Calculated properties

Sc2YGaN4 (space group Pmmm), Si substituting for N (next to 2 Ga, 2 Sc and 2 Y), 1 in 16; DFT-PBEsol; lattice constant a: 3.282 Å; lattice constant b: 4.727 Å; lattice constant c: 6.267 Å; mean distance from the doped site to its 6 nearest neighbours: 2.500 Å; change in volume per atom: 4.801 %
In₆Se₃Te₂S (space group Cm); PBE+D3(BJ); lattice constant a: 7.112 Å; lattice constant b: 12.31 Å; lattice constant c: 8.782 Å; density: 5.434 g/cm³; mean distance to the nearest neighbour: 2.657 Å; β of the conventional cell: 105.4 °
Ti₈CN₃ (space group C222); DFT-PBEsol; lattice constant a: 5.843 Å; lattice constant b: 8.794 Å; lattice constant c: 5.841 Å; density: 4.835 g/cm³; mean distance to the nearest neighbour: 2.043 Å; mean distance from Ti to its 3 nearest neighbours: 2.062 Å
H₂FeSO₅ (space group C2/c), fluorine incorporated on the oxygen sublattice (4-fold site), site fraction 1/20; DFT (LDA); lattice constant a: 6.507 Å; lattice constant b: 7.922 Å; lattice constant c: 6.910 Å; mean distance from the doped site to its 2 nearest neighbours: 1.260 Å; change in volume per atom: -4.118 %
ordered Hf₀.₇₅Zr₀.₂₅O₂ (space group Pmm2), vanadium incorporated on the hafnium sublattice (site 1 of 2), site fraction 1/6; DFT (LDA); lattice constant a: 3.412 Å; lattice constant b: 7.313 Å; lattice constant c: 5.133 Å; mean distance from the doped site to its 8 nearest neighbours: 2.212 Å; change in volume per atom: 0.239 %
copper disulphide (space group Pa-3), phosphorus incorporated on the sulfur sublattice, site fraction 1/16; DFT-PBEsol; lattice constant a: 5.718 Å; mean distance from the doped site to its nearest neighbour: 2.058 Å; change in volume per atom: -0.130 %
MoRuN₂ (space group P6₃/mmc); DFT-PBE; lattice constant a: 2.876 Å; lattice constant c: 11.17 Å
RbSmTe₂ (space group R-3m); DFT-PBEsol; lattice constant a: 4.590 Å; lattice constant c: 24.99 Å; density: 5.366 g/cm³; mean distance to the nearest neighbour: 3.262 Å; shortest distance between two atoms: 3.138 Å
ordered In₀.₅Ga₀.₂₅Al₀.₂₅As (space group Pmm2); DFT-PBE; lattice constant a: 4.210 Å; lattice constant b: 8.420 Å; lattice constant c: 5.964 Å
Pd₂Al₃ (space group C2/m), gold incorporated on the palladium sublattice, biaxial ε_∥ = -1.5% on (11-20), doping level 1/12; DFT-PBEsol; lattice constant a: 7.166 Å; lattice constant b: 4.263 Å; lattice constant c: 5.086 Å; mean distance from the doped site to its 11 nearest neighbours: 2.710 Å; change in volume per atom: 0.423 %
HfZrN2 (space group C2/m); DFT-r2SCAN; lattice constant a: 10.67 Å; lattice constant b: 3.219 Å; lattice constant c: 5.596 Å; β of the conventional cell: 100.1 °
titanium(IV) oxide, (001)-oriented slab, ≈9-Å-thick layer; DFT-PBEsol; lattice constant a: 3.716 Å; lattice constant b: 5.903 Å; mean distance to the nearest neighbour: 1.837 Å; height between the outermost atoms: 7.718 Å
ordered InTe₀.₂₅Se₀.₅S₀.₂₅ (space group P3m1), tin incorporated on the indium sublattice (site 2 of 4), site fraction 1/16; PBE+D3(BJ); lattice constant a: 4.086 Å; lattice constant c: 16.74 Å; mean distance from the doped site to its 4 nearest neighbours: 2.778 Å; change in volume per atom: 0.567 %
TaNbP2 (space group Pc), Si substituting for P (site 2 of 2), 6.25% Si; DFT-PBEsol; lattice constant a: 4.706 Å; lattice constant b: 4.709 Å; lattice constant c: 6.092 Å; mean distance from the doped site to its 6 nearest neighbours: 2.556 Å; change in volume per atom: 0.312 %
rhombohedral diantimony triselenide; PBE+D3(BJ); lattice constant a: 4.019 Å; lattice constant c: 28.02 Å; density: 6.106 g/cm³; mean distance to the nearest neighbour: 2.833 Å; mean spacing of the layers: 9.339 Å; vs observed: Sb2Se3 (R-3m): a = 4.02 Å (film, 15 nm, RHEED); Sb2Se3 (antimonselite, Pnma): density 5.88 g/cm³
NbWAl6 (space group P4/mmm), Zn substituting for Al (next to 8 Al and 4 W), 4.17% Zn; DFT-r2SCAN; lattice constant a: 3.814 Å; lattice constant c: 8.400 Å; mean distance from the doped site to its 12 nearest neighbours: 2.789 Å; change in volume per atom: -0.268 %
bismuth vanadium tetraoxide (space group P4/nbm); DFT-PBEsol; lattice constant a: 5.586 Å; lattice constant c: 4.796 Å; density: 7.189 g/cm³; mean distance to the nearest neighbour: 1.851 Å; shortest distance between two atoms: 1.732 Å; vs observed: BiVO4 (pucherite, Pbcn): density 6.57 g/cm³
rhombohedral Bi2Se3 (space group R-3m), Cl substituting for Se (6-fold site), 4.76% Cl; PBE+D3(BJ); lattice constant a: 4.168 Å; lattice constant c: 28.49 Å; mean distance from the doped site to its 6 nearest neighbours: 3.150 Å; change in volume per atom: 1.345 %
Ni3Cu3Al2 (space group R-3m); DFT-PBE; lattice constant a: 4.067 Å; lattice constant c: 20.04 Å; density: 7.301 g/cm³; mean distance to the nearest neighbour: 2.450 Å; shortest distance between two atoms: 2.410 Å
ordered ZnSn₀.₅Ge₀.₅O₃ (space group R3); DFT-PBE; lattice constant a: 5.207 Å; lattice constant c: 13.75 Å
GaAl2B2N5 (space group R3m); DFT-PBE; lattice constant a: 2.940 Å; lattice constant c: 36.07 Å
dilithium tungstate (space group Fd-3m); DFT-PBEsol; lattice constant a: 8.437 Å
LaBiO3 (space group R3c); DFT-PBEsol; lattice constant a: 6.235 Å; lattice constant c: 14.83 Å
NbSSe (space group P-3m1), arsenic incorporated on the selenium sublattice, site fraction 1/8; PBE+D3(BJ); lattice constant a: 3.361 Å; lattice constant c: 12.12 Å; mean distance from the doped site to its 3 nearest neighbours: 2.634 Å; change in volume per atom: -0.663 %